First-principles data

Q: What does PBEsol give for AlB2-type tantalum diboride?
A: The density of states N(E) averaged over approximately EF ± 0.2 eV is 0.322 states/eV per atom, the average Fermi velocity is 8.893 10⁵ m/s, the G_Hill is 215.8 GPa, the E_Hill is 528.1 GPa, the elastic stiffness coefficient c11 is 628.3 GPa and the elastic stiffness coefficient c12 is 146.3 GPa.
Experiment gives it a shear modulus of 228 GPa (powder) and a Young's modulus of 551 GPa (powder).

Q: What does PBEsol give for CsCl-type CdLa (at 2 GPa)?
A: The density of states N(E) averaged over approximately EF ± 0.2 eV is 1.233 states/eV per atom, the average Fermi velocity is 3.504 10⁵ m/s, the G_Hill is 18.67 GPa, the E_Hill is 50.64 GPa, the elastic stiffness coefficient c11 is 65.87 GPa and the elastic stiffness coefficient c12 is 55.20 GPa.

Q: What does WC give for face-centered tetragonal indium (at 0.5 GPa)?
A: The density of states N(E) averaged over approximately EF ± 0.2 eV is 0.447 states/eV per atom, the average Fermi velocity is 15.20 10⁵ m/s, the unscreened plasma energy averaged over polarisation directions is 10.67 eV, the in-plane Drude plasma frequency is 10.82 eV, the Drude plasma frequency for light polarized along c is 10.35 eV and the direction-averaged ρλ is 7.048 10⁻¹⁶ Ω m².
Experiment gives In (I4/mmm) at ambient pressure a plasma energy of 10.9 eV (unrestricted Drude plus two-Lorentz fit).

Task: estimate the rSCAN result for cadmium germanium nitride (R3m, #160).
Answer: density of states N(E) averaged over approximately EF ± 0.2 eV 0.121 states/eV per atom

Task: estimate the LDA result for TaZr2C2N (P3m1) (on the lattice of HfZr2C2N).
Answer: density of states N(E) averaged over approximately EF ± 0.2 eV 0.306 states/eV per atom

Task: estimate the PW91 result for WPdSi (F-43m).
Answer: density of states N(E) averaged over approximately EF ± 0.2 eV 1.712 states/eV per atom and average Fermi velocity 2.299 10⁵ m/s

Task: estimate the LDA (VWN) result for A15 CoV3 (lattice fixed to that of V3Ir) (remark: doubtful).
Answer: density of states N(E) averaged over approximately EF ± 0.2 eV 0.856 states/eV per atom

Q: What does r2SCAN+SOC give for A15 V3Au (Pm-3n)?
A: The density of states N(E) averaged over approximately EF ± 0.2 eV is 1.624 states/eV per atom.

Q: What does PBEsol give for D019 AlLa3?
A: The density of states N(E) averaged over approximately EF ± 0.2 eV is 1.136 states/eV per atom.

Q: What does PBEsol give for AlB2-type niobium diboride (at 4 GPa)?
A: The density of states N(E) averaged over approximately EF ± 0.2 eV is 0.330 states/eV per atom, the average Fermi velocity is 8.402 10⁵ m/s, the G_Hill is 228.7 GPa, the E_Hill is 553.7 GPa, the elastic stiffness coefficient c11 is 645.1 GPa and the elastic stiffness coefficient c12 is 132.6 GPa.
Measurements on NbB2 (P6/mmm) at ambient pressure find a Young's modulus of 539 GPa (powder).

Q: What does PBE give for α-Ta2C (P-3m1) (+2% uniaxial strain along [0001])?
A: The density of states N(E) averaged over approximately EF ± 0.2 eV is 0.234 states/eV per atom, the total energy per atom referenced to zero strain is 7.371 meV per atom and the uniaxial stress (tension positive) is 8.172 GPa.

Q: What does RPBE give for rock-salt silicon carbide (Fm-3m, #225)?
A: The density of states N(E) averaged over approximately EF ± 0.2 eV is 0.164 states/eV per atom, the average Fermi velocity is 5.304 10⁵ m/s and the E − E(P63mc, form 1) is 758.2 meV per atom.

Task: estimate the r2SCAN result for titanium monosulfide (P-6m2, #187).
Answer: density of states N(E) averaged over approximately EF ± 0.2 eV 0.153 states/eV per atom and average Fermi velocity 2.436 10⁵ m/s

Task: estimate the r2SCAN result for rock-salt zirconium nitride (Fm-3m, #225) (+3.6% (001) biaxial strain).
Answer: density of states N(E) averaged over approximately EF ± 0.2 eV 0.338 states/eV per atom, average Fermi velocity 9.936 10⁵ m/s, unscreened plasma energy averaged over polarisation directions 8.494 eV, in-plane Drude plasma frequency 8.291 eV, Drude plasma frequency for light polarized along c 8.886 eV and direction-averaged ρλ 7.059 10⁻¹⁶ Ω m²
Measurements on ZrN (Fm-3m) find a plasma energy of 8.08 eV (film, Drude-Lorentz fit to a published dielectric function), a plasma energy of 7.66 eV (film, 295 K, Drude-Lorentz fit to published optical spectra) and a plasma energy of 7.35 eV (film, 295 K, Drude-Lorentz fit to published optical spectra).

Q: What does PBE give for AlB2-type vanadium diboride (P6/mmm, #191)?
A: The density of states N(E) averaged over approximately EF ± 0.2 eV is 0.412 states/eV per atom and the average Fermi velocity is 4.837 10⁵ m/s.

Q: What does PW91 give for Al3NSb2 (I-4m2, #119)?
A: The density of states N(E) averaged over approximately EF ± 0.2 eV is 0.179 states/eV per atom.

Task: estimate the r2SCAN result for Ir2Sb (Fm-3m, #225).
Answer: density of states N(E) averaged over approximately EF ± 0.2 eV 0.312 states/eV per atom, average Fermi velocity 10.40 10⁵ m/s, G_Hill 71.02 GPa, E_Hill 192.2 GPa, elastic stiffness coefficient c11 326.6 GPa and elastic stiffness coefficient c12 164.0 GPa

Q: What does PBEsol give for W2Mo (P-3m1, #164) (lattice fixed to that of TiW2)?
A: The density of states N(E) averaged over approximately EF ± 0.2 eV is 0.503 states/eV per atom, the average Fermi velocity is 7.795 10⁵ m/s, the unscreened plasma energy averaged over polarisation directions is 7.927 eV, the in-plane Drude plasma frequency is 7.902 eV, the Drude plasma frequency for light polarized along c is 7.978 eV and the direction-averaged ρλ is 7.378 10⁻¹⁶ Ω m².

Q: What does SCC-DFTB (tight binding) give for dhcp silver (-3% (0001) biaxial strain)?
A: The density of states N(E) averaged over approximately EF ± 0.2 eV is 0.325 states/eV per atom, the average Fermi velocity is 12.01 10⁵ m/s, the total energy per atom referenced to zero strain is 18.82 meV per atom and the average in-plane stress (tensile positive) is -5.595 GPa.

Task: estimate the r2SCAN result for ZrTi2C3 (I4/mmm, #139) (lattice fixed to that of Ti2VC3).
Answer: density of states N(E) averaged over approximately EF ± 0.2 eV 0.111 states/eV per atom, unscreened plasma energy averaged over polarisation directions 3.142 eV, Drude plasma frequency for light polarized along c 3.256 eV, direction-averaged ρλ 30.64 10⁻¹⁶ Ω m², (ρλ)_ab 31.66 10⁻¹⁶ Ω m² and c-axis resistivity scaling figure of merit (ρ0λ) 28.77 10⁻¹⁶ Ω m²

Q: What does LDA (VWN) give for TiZrGe (R3m, #160)?
A: The density of states N(E) averaged over approximately EF ± 0.2 eV is 0.543 states/eV per atom and the average Fermi velocity is 2.188 10⁵ m/s.

Task: estimate the PBEsol result for cubic magnesium stannide (-1% (001) biaxial strain).
Answer: density of states N(E) averaged over approximately EF ± 0.2 eV 0.081 states/eV per atom, total energy per atom referenced to zero strain 1.355 meV per atom and average in-plane stress (tensile positive) -0.859 GPa

Task: estimate the BLYP result for B2 cobalt aluminide (Pm-3m, #221) (uniaxially strained by +0.75% along [110]).
Answer: density of states N(E) averaged over approximately EF ± 0.2 eV 0.467 states/eV per atom, unscreened plasma energy averaged over polarisation directions 3.941 eV, direction-averaged ρλ 17.30 10⁻¹⁶ Ω m², total energy per atom referenced to zero strain 0.524 meV per atom and uniaxial stress (tension positive) 1.863 GPa

Q: What does PBEsol give for Ti2SnC MAX phase (P63/mmc)?
A: The density of states N(E) averaged over approximately EF ± 0.2 eV is 0.440 states/eV per atom.

Task: estimate the LAK result for NiRuZrSi2 (I-4m2, #119).
Answer: density of states N(E) averaged over approximately EF ± 0.2 eV 0.411 states/eV per atom

Task: estimate the PBEsol result for NbTi2CN2 (P3m1, #156).
Answer: density of states N(E) averaged over approximately EF ± 0.2 eV 0.362 states/eV per atom, G_Hill 195.1 GPa, E_Hill 481.1 GPa, elastic stiffness coefficient c12 160.2 GPa, elastic stiffness coefficient c13 190.9 GPa and elastic stiffness coefficient c33 515.8 GPa

Q: What does rev-vdW-DF2 give for Heusler AlPd2Sc (lattice fixed to that of ScPd2Ga)?
A: The density of states N(E) averaged over approximately EF ± 0.2 eV is 0.485 states/eV per atom and the average Fermi velocity is 6.317 10⁵ m/s.

Q: What does r2SCAN give for rock-salt yttrium monosulfide (at 0.5 GPa)?
A: The density of states N(E) averaged over approximately EF ± 0.2 eV is 0.436 states/eV per atom and the average Fermi velocity is 9.073 10⁵ m/s.

Task: estimate the LDA result for Pt2Ga3 (P-3m1).
Answer: density of states N(E) averaged over approximately EF ± 0.2 eV 0.218 states/eV per atom

Task: estimate the PW91 result for aluminum (I41/amd, #141).
Answer: density of states N(E) averaged over approximately EF ± 0.2 eV 0.502 states/eV per atom and average Fermi velocity 13.60 10⁵ m/s

Q: What does PBE give for AlNiRuMo (P4mm, #99) (lattice fixed to that of TaRuNiAl)?
A: The density of states N(E) averaged over approximately EF ± 0.2 eV is 1.231 states/eV per atom and the average Fermi velocity is 2.416 10⁵ m/s.

Q: What does PBEsol give for tantalum nitride (P63/mmc, #194)?
A: The density of states N(E) averaged over approximately EF ± 0.2 eV is 0.168 states/eV per atom, the average Fermi velocity is 4.359 10⁵ m/s, the G_Hill is 228.0 GPa, the E_Hill is 566.1 GPa, the elastic stiffness coefficient c11 is 676.5 GPa and the elastic stiffness coefficient c12 is 243.3 GPa.
As measured, TaN (hcp) has a Young's modulus of 575.6 GPa.